DFT results

Compound & Space group & measured & Functional & Result \\
\hline
skippenite (Bi$_2$TeSe$_2$) & R-3m, No. 166 & Bi2TeSe2 (alloy, R-3m): band gap = 0.25 eV (ARPES at 10-80 K) & HSE06 & calculated minimum direct band gap 1.20 eV \\
clinopyroxene MgGeO$_3$ & - & MgGeO3 (Pbca): optical gap = 5.68 eV (polycrystal, 295 K, diffuse reflectance) & r²SCAN & calculated minimum direct band gap 3.59 eV \\
Co$_3$RhP$_8$ & P1, No. 1 & - & HSE06 & calculated minimum direct band gap 0.75 eV \\
Cu$_3$Ga$_5$As$_2$Se$_6$ & P-42m, No. 111 & - & HSE06 & calculated minimum direct band gap 1.15 eV; density ρ 5.39 g cm⁻³; energy relative to the most stable decomposition products 1 meV atom⁻¹ \\
Cd4Al6O12Te & I-43m & - & HSE06 & calculated minimum direct band gap 3.89 eV; calculated band gap including spin-orbit coupling 3.73 eV \\
spinel Y$_2$CdSe$_4$ & - & - & HSE06 & calculated minimum direct band gap 1.48 eV \\
antifluorite Mg$_2$Sn & - & smallest direct gap = 1.2 eV, density = 3.59 g/cm³ (300 K, X-ray) & HSE06 & calculated minimum direct band gap 2.05 eV; density ρ 3.60 g cm⁻³; energy relative to the most stable decomposition products -47 meV atom⁻¹ \\
Cs$_2$AlH$_5$ & P4/mmm, No. 123 & - & HSE06 & calculated minimum direct band gap 3.67 eV \\
LuOI & P4/nmm, No. 129 & - & HSE06 & calculated minimum direct band gap 4.55 eV \\
CsLiH$_2$ & P4/mmm, No. 123 & - & HSE06 & calculated minimum direct band gap 1.48 eV \\
KSnBr$_3$ & P2$_1$/m, No. 11 & - & HSE06 & calculated minimum direct band gap 3.46 eV \\
KLa$_2$CuTeS$_3$ & R3m, No. 160 & - & HSE06 & calculated minimum direct band gap 2.62 eV \\
Cs$_2$MgSnCl$_6$ & Fm-3m, No. 225 & - & HSE06 & calculated minimum direct band gap 4.23 eV \\
tellurantimony (Sb$_2$Te$_3$) & - & - & HSE06 & calculated minimum direct band gap 0.26 eV \\
ZrIBr & P-3m1, No. 164 & - & HSE06 & calculated minimum direct band gap 1.42 eV \\
Li$_4$NH & P3m1, No. 156 & - & HSE06 & calculated minimum direct band gap 1.29 eV \\
LiCdAs & P4/nmm, No. 129 & - & HSE06 & calculated minimum direct band gap 0.63 eV \\
TlSnBr$_2$F & Imm2, No. 44 & - & HSE06 & calculated minimum direct band gap 3.76 eV \\
CaHg$_2$Cl$_4$ & P2$_1$/c, No. 14 & - & r2SCAN+rVV10 & calculated minimum direct band gap 2.94 eV \\
Li$_3$NiMnO$_5$ & P2/c, No. 13 & - & r2SCAN+U & calculated minimum direct band gap 0.95 eV \\
TlICl & R-3m, No. 166 & - & r2SCAN+rVV10 & calculated minimum direct band gap 2.29 eV \\
K$_2$CuNbSe$_4$ & Fddd, No. 70 & - & HSE06 & calculated minimum direct band gap 2.68 eV \\
In$_2$O$_2$ICl & Pmm2, No. 25 & - & HSE06 & calculated minimum direct band gap 2.05 eV \\
As$_2$O$_2$S & Pmn2$_1$, No. 31 & - & r2SCAN+rVV10 & calculated minimum direct band gap 3.33 eV \\